DFT results

r2SCAN gives Zr2TcAl3 (space group P63/mmc) an atomic volume of 17.4 Å³/atom.
r2SCAN gives MgMo6Se8 (space group P-1) a bulk modulus of 56 GPa.
HSE06, as a correction to r2SCAN+rVV10 predicts that a (10-10) slab of hexagonal Cd(OH)Cl (cadmium hydroxychloride) (space group P6<sub>3</sub>mc, #186) has an E<sub>vac</sub> − E<sub>VBM</sub> (HSE06) of 8.41 eV and a HSE06 electron affinity of the most stable surface of 4.35 eV.
r2SCAN predicts that Cu3Au-type Pt<sub>3</sub>Cr has a shear modulus μ of 91 GPa and a Young's modulus of 242 GPa.
HSE06 predicts that triclinic ZnTlKB<sub>2</sub>O<sub>5</sub> (space group P-1, #2) has a calculated band gap of 4.55 eV.
r2SCAN gives rhombohedral Mo<sub>12</sub>Ir<sub>3</sub>Bi<sub>5</sub>O<sub>48</sub> (space group R3, #146) a ρ of 4.32 g cm⁻³, a signed distance to the hull of all other phases (positive above) of 51 meV per atom and a cohesive energy of 5.27 eV atom⁻¹.
r2SCAN predicts that a (210) slab of orthorhombic Co<sub>2</sub>FeB (space group Pnma, #62) has a γ<sub>surf</sub> of 2.74 J/m^2.
an optimally tuned hybrid (PBE-based) gives tetragonal TaCu<sub>2</sub>AgTe<sub>4</sub> (space group P-42m, #111) a tuned short-range Fock exchange fraction α of 25.2 % and a mean-square spread of the Wannier orbital chosen for optimal tuning of 3.54 Å².
As measured, AgBiSe2 (R-3m) has a volume of 24.77 Å³/atom (diffraction). r2SCAN gives AgBiSe2 (space group Fd-3m) an atomic volume of 24.9 Å³/atom.
r2SCAN predicts that a (211) slab of Heusler AlPt<sub>2</sub>Sc has a vacuum work function of 3.94 eV.
r2SCAN gives VCr2B4 (space group Immm) a largest local moment of 1.23 μ_B, a net magnetization of 0.00 T, an unsigned degree of spin polarisation at E<sub>F</sub> of 0.00 % and a magnetic energy difference ΔE = E<sub>other</sub> − E<sub>FM</sub> (lowest-energy other order) of -41 meV per magnetic atom.
r2SCAN+rVV10 gives hexagonal PdYSb (space group P6<sub>3</sub>mc, #186) an enthalpy of formation of -1.20 eV atom⁻¹.
G₀W₀@r2SCAN gives rhombohedral Al<sub>28</sub>MgO<sub>42</sub> (space group R3, #146) a calculated spin-orbit-corrected G0W0 minimum direct gap of 4.30 eV and a smallest vertical gap minus band gap by single-shot GW including spin-orbit effects of 0.00 eV.
r2SCAN+rVV10 gives monoclinic CuH<sub>2</sub>S<sub>4</sub> (space group C2/m, #12) a shear modulus μ of 12 GPa and a Young's modulus of 31 GPa.
r2SCAN gives monoclinic Al<sub>5</sub>LiO<sub>2</sub>N<sub>4</sub> (space group P2/m, #10) a ρ of 3.07 g cm⁻³, a signed distance to the hull of all other phases (positive above) of 22 meV per atom and a cohesive energy of 5.75 eV atom⁻¹.
r2SCAN+U gives rhombohedral V<sub>17</sub>Ca<sub>3</sub>O<sub>20</sub> (space group R-3m, #166) a largest local moment of 2.25 μ_B, a net magnetization of 0.08 T and a magnetic energy difference ΔE = E<sub>other</sub> − E<sub>FM</sub> (lowest-energy other order) of -280 meV per magnetic atom.